First-principles data

Ga2InBi3 in P-3m1 / PET-OMat-S (machine-learned potential) / cell volume per atom 28.5 Å3/atom
YScInN3 in Imm2 / DFT-r2SCAN / density 6.205 g cm⁻³ / average nearest-neighbor distance 2.303 Å
ZrMo3Te8 in Pm / rVV10 / d_min(Mo–first shell) 2.741 Å / distance from Mo to its farthest first-shell neighbor 3.107 Å
HfSnS2Se2 in P2/m, +1.5% (100) biaxial strain / PBE+D3(BJ) (remark: without LO-TO splitting) / highest phonon wavenumber at q = 0 (without LO–TO splitting) 293 1/cm
Cs2NiO2 in I4/mmm, fixed Rb2NiO2 cell / DFT-PBEsol / magnetic moment per atom 0.40 μ_B/atom
ordered Sc0.8Al0.2N in Immm / DFT-r2SCAN / ΔEf -1.97 eV/atom
Hf2TiS3Se3, sheet / WC / calculated energy band gap 0.29 eV
MgZn3S4 in P-43m, -1.5% biaxial strain in the (111) plane, other dimensions held / HSE06@PBE / calculated energy band gap 3.48 eV; vs observed: Zn0.75Mg0.25S (alloy, P63mc): band gap = 3.95 eV (film, 300 K, optical transmission)
SbCoS3 in P4mm, 2.5 GPa / DFT-PBEsol / relative change in volume ΔV/V0 -3.517 %
gallium monotelluride (GaTe), 2D form, uniaxial strain of +2% in the sheet plane, transverse to the shortest primitive vector / PBEsol+D3(BJ) / E_vac − E_VBM 5.21 eV
TaNbVN3 in P-6 / PET-MAD-S 1.6 (machine-learned potential) / ΔEf -1.21 eV/atom
InGaP2 in P3m1, -0.8% biaxial strain in the (0001) plane / GFN1-xTB (tight binding) / total energy per atom referenced to zero strain 1.407 meV/atom / average in-plane stress (tensile positive) -1.174 GPa